LaTiAl$_{4}$ in P6/mmm by GGA-PBEsol (remark: without LO-TO splitting) -> top optical phonon 374 cm⁻¹
PtNiSi in P6$_{3}$/mmc by PET-OMat-S (machine-learned potential) -> lowest optical phonon at the zone centre (negative if imaginary) -128.0 cm⁻¹
Ga$_{4}$Al$_{2}$P$_{3}$As$_{3}$ in P3m1 by PBEsol0 -> computed smallest direct gap 2.261 eV
FeCo$_{2}$Ni in C2/m, uniaxial ε_[010] = +3%, ε$_{⊥}$ = 0 by GGA-PBE -> mean distance to the nearest neighbour 2.497 Å, shortest distance from Ni to its first shell of neighbours 2.506 Å, longest distance from Ni to its first shell of neighbours 2.570 Å
Y$_{2}$GeSiO$_{7}$ in Cm, +1.5% strain applied along the [001] axis by vdW-DF-cx -> mean electron mass 0.48 electron masses
SnSiC2 in P-4m2, +1.6% biaxial strain in the (001) plane by GGA-PBE -> static permittivity 12.8
h-MgO in P63/mmc, at 12 GPa by DFT-LDA -> volume 10.0 Å³ per atom [experimental value: MgO (Fm-3m) at ambient pressure: volume 9.35 Å³/atom (300 K, diffraction)]
Ti3SnO8 in Immm by LDA+U -> volume 10.8 Å³ per atom
Pb3Au2O5F2 in I4/mmm by GGA-PBEsol -> density of states within about 0.4 eV of the Fermi level 0.141 states/eV per atom
ST12 Ge, -0.75% strain applied along the [110] axis by Tersoff (force field) -> energy relative to the unstrained cell 0.248 meV/atom, uniaxial stress, positive in tension -0.492 GPa
WMo$_{3}$N$_{4}$ in P$\bar{6}$m2 by GGA-PBE (remark: doubtful: it includes the strain energy of another functional's geometry) -> energy of formation -0.36 eV per atom
Mg$_{3}$Cd$_{5}$ in P3m1, +1.5% strain applied along the [1$\bar{1}$00] axis by GGA-PBEsol -> lattice constant a 3.177 Å, lattice constant c 19.55 Å, density 6.224 g/cm³, mean distance to the nearest neighbour 3.025 Å, shortest distance from Cd to its first shell of neighbours 3.019 Å, longest distance from Cd to its first shell of neighbours 3.177 Å
WSe$_{3}$ in P4/ncc by optB88-vdW -> volume 29.7 Å³ per atom
SnO$_{2}$ in I4/m, -0.8% strain applied along the [001] axis by GGA-PBE -> energy relative to the unstrained cell 0.767 meV/atom, uniaxial stress, positive in tension -1.847 GPa
RuZrS$_{4}$ in Cmmm, at a pressure of 2.5 GPa by GGA-PBE -> volume 20.0 Å³ per atom
NiCu$_{4}$Al$_{2}$ in R3m, biaxially strained by +0.75% in the (0001) plane by GGA-PBE -> strain normal to the (0001) plane -0.492 %